Simulation summary

C<sub>5</sub>H<sub>10</sub>CdN<sub>4</sub>O<sub>4</sub>S<sub>2</sub> (P2<sub>1</sub>2<sub>1</sub>2<sub>1</sub>), at 2 GPa
functional: HSE06+D3(BJ)
calculated E<sub>g</sub>: 5.22 eV

ZrCoGa<sub>5</sub> (P4/mmm)
functional: HSE06 hybrid DFT
calculated E<sub>g</sub>: 0.00 eV

Li8TiSnO8 (Amm2)
functional: DFT (PBEsol)
calculated E<sub>g</sub>: 3.40 eV

InAl3P4 (Amm2), +1% biaxial strain in the (100) plane
functional: evGW0@PBEsol
calculated E<sub>g</sub>: 1.95 eV

C12H11Cl3CoN6 (P-1), at 2 GPa
functional: DFT-LDA
calculated E<sub>g</sub>: 0.55 eV

hcp Ta
functional: HSE06 hybrid DFT
calculated E<sub>g</sub>: 0.00 eV
experimental value: Ta (Im-3m): band gap = 0 eV (a metal, no gap)

Bi<sub>2</sub>CN<sub>2</sub>O<sub>2</sub> (P-3m1), +2.4% biaxial strain in the (10-10) plane
functional: BEEF-vdW
calculated E<sub>g</sub>: 2.02 eV

Ta<sub>12</sub>Cu<sub>3</sub>Ni (I4/mmm)
functional: DFT-LDA
calculated E<sub>g</sub>: 0.00 eV